crystal, space group, lab value, theory, result
Y7ScO12, "C2/c, No. 15", -, GW (G0W0 from r2SCAN), calculated least direct gap 6.11 eV; quasiparticle weight at valence top 0.77; quasiparticle weight at conduction bottom 0.84; calculated band gap with spin-orbit coupling 6.10 eV; calculated least direct gap with spin-orbit coupling 6.10 eV
Na2MgFeF7, "Imma, No. 74", -, r2SCAN+U, nearest neighbours (Mg–F) 1.92 Å; nearest neighbours (Fe–F) 1.93 Å; nearest neighbours (Na–F) 2.21 Å
Hf4Mn, "I4/m, No. 87", -, r2SCAN, "electrons per atom (filled shells, Hf 5d) 3.1; band centre from the Fermi level (filled shells, Hf 5d) -1.77 eV; electrons per atom (filled shells, Mn 3d) 6.0; band centre from the Fermi level (filled shells, Mn 3d) -1.40 eV"
Ti4MnGa3, "Pmm2, No. 25", -, r2SCAN, net magnetic moment 0.22 μB per atom
Li3Bi2ScS6, C2/m, -, HSE06, calculated band gap 2.37 eV
Ra2MgCl6, "P21/c, No. 14", -, r2SCAN+rVV10, energy above hull 3 meV/atom; cohesive energy 4.17 eV/atom; density 4.75 g/cm³; formation energy with spin-orbit coupling -2.717 eV/atom
Sc4InC2Bi, P-6m2, -, r2SCAN, field gradient Vzz (Bi) -79.8 ×10²¹ V/m²; field gradient's asymmetry (Bi) 0.00; quadrupole coupling size (Bi) 814 MHz; highest NQR line (Bi) 136 MHz
Ni8Zn, "I4/mmm, No. 139", -, r2SCAN, field gradient Vzz (Zn) 0.02 ×10²¹ V/m²
Ca5InSi2, "I4/mcm, No. 140", -, r2SCAN, volume 29.0 Å³ per atom
SnGe2As4, "P-42m, No. 111", -, r2SCAN+rVV10, gap slope with pressure -51.6 meV/GPa; calculated gap slope with log volume 2.73 eV; calculated least direct gap slope with log volume 2.73 eV; hydrostatic bulk modulus 52.9 GPa
Cs2SiBrCl5, "I4mm, No. 107", -, r2SCAN+rVV10 shifted to the HSE06 gap, refractive index at 589 nm (across c) 1.77; refractive index at 589 nm (along c) 1.79
Zn6GaAl12, R-3, -, r2SCAN, quadrupole coupling size (Ga) 5.01 MHz; highest NQR line (Ga) 2.50 MHz
Gd(BF4)3, "P63/m, No. 176", -, HSE06, calculated band gap 8.94 eV
ordered In0.5Ga0.5I, "R-3m, No. 166", -, r2SCAN+rVV10, volume 37.4 Å³ per atom
Y3As2, Pnma, -, r2SCAN+rVV10, resistivity times mean free path along worst axis 92.6 ×10⁻¹⁶ Ω m²
Ti8InSb2, "C2/m, No. 12", -, r2SCAN, "electrons per atom (filled shells, Ti 3d) 3.0; band centre from the Fermi level (filled shells, Ti 3d) -1.32 eV; electrons per atom (filled shells, In 5s) 1.2; band centre from the Fermi level (filled shells, In 5s) -6.35 eV; electrons per atom (filled shells, In 5p) 2.8; band centre from the Fermi level (filled shells, In 5p) -2.44 eV"
Hf2NiGeSi, "C2/m, No. 12", -, r2SCAN, reflectance (450 nm) 44 %; reflectance (550 nm) 51 %; reflectance (633 nm) 51 %; reflectance (650 nm) 51 %
Ba2BiMgSe5, "Cmc21, No. 36", -, r2SCAN+rVV10, states at the Fermi level 0.59 per eV per atom
C2H7GdO8S, P-1, -, r2SCAN+rVV10, energy above hull 31 meV/atom; cohesive energy 4.71 eV/atom; density 3.36 g/cm³
Laves phase KBi2, -, -, r2SCAN+rVV10, mean Bader basin volume (K) 23.4 Å³; mean Bader basin volume (Bi) 41.2 Å³
KHg, "P-1, No. 2", volume = 36.73 Å³/atom (diffraction), r2SCAN, volume 37.4 Å³ per atom
CaScCr2O8, "I-4m2, No. 119", -, HSE06, calculated band gap 1.41 eV
KEuGeS4, "P21, No. 4", "KEuGeS4 (monoclinic): density = 3.671 g/cm³ (167 K, calculated from X-ray cell)", r2SCAN+rVV10, shear modulus 13.2 GPa; Young's modulus 33.6 GPa; Poisson ratio 0.27; density 3.64 g/cm³; hydrostatic bulk modulus 23.5 GPa; universal anisotropy index 0.74
Rb2LiAlH6, "P-3m1, No. 164", -, HSE06, calculated least direct gap 3.70 eV; calculated band gap with spin-orbit coupling 3.55 eV
CsPuCl5, "C2/c, No. 15", -, r2SCAN+rVV10, mean electron effective mass 24.00 electron masses
C10H16O2, P21, -, r2SCAN+rVV10, nearest neighbours (H–O) 0.98 Å; nearest neighbours (C–H) 1.09 Å; nearest neighbours (C–C) 1.34 Å; nearest neighbours (C–O) 1.41 Å
Mo2SbSe2, "P21/m, No. 11", -, r2SCAN, states at the Fermi level per eV per atom of its element (Mo 4d) 0.84; states at the Fermi level per eV per atom of its element (Sb 5s) 0.011; states at the Fermi level per eV per atom of its element (Sb 5p) 0.13; states at the Fermi level per eV per atom of its element (Se 4p) 0.094
LuScCoSi2, "C2/m, No. 12", -, r2SCAN, states at the Fermi level per eV per atom of its element (Lu 5d) 0.66; states at the Fermi level per eV per atom of its element (Lu 4f) 0.003; states at the Fermi level per eV per atom of its element (Sc 3d) 0.46; states at the Fermi level per eV per atom of its element (Co 3d) 0.65; states at the Fermi level per eV per atom of its element (Si 3p) 0.17
Na2Zn2(C2O4)3·2H2O, "P21/c, No. 14", -, r2SCAN+rVV10, quadrupole coupling size (Zn) 14.2 MHz; highest NQR line (Zn) 4.20 MHz
BaAu2GeS4, C2221, -, r2SCAN, elastic constant (C11) 91.5 GPa; elastic constant (C12) 31.1 GPa; elastic constant (C13) 29.0 GPa; elastic constant (C22) 43.6 GPa; elastic constant (C23) 21.7 GPa; elastic constant (C33) 39.1 GPa
SrY5Te6, "C2/m, No. 12", -, r2SCAN+rVV10, absorption of a small sphere in water (400 to 700 nm) 19 μm²/μm³; absorption of a small sphere in water (700 to 1350 nm) 24 μm²/μm³
ScGaSi, "Cmcm, No. 63", -, r2SCAN, "electrons per atom (filled shells, Sc 3d) 2.0; band centre from the Fermi level (filled shells, Sc 3d) -2.11 eV; electrons per atom (filled shells, Ga 4s) 1.2; band centre from the Fermi level (filled shells, Ga 4s) -6.01 eV; electrons per atom (filled shells, Ga 4p) 2.1; band centre from the Fermi level (filled shells, Ga 4p) -3.36 eV"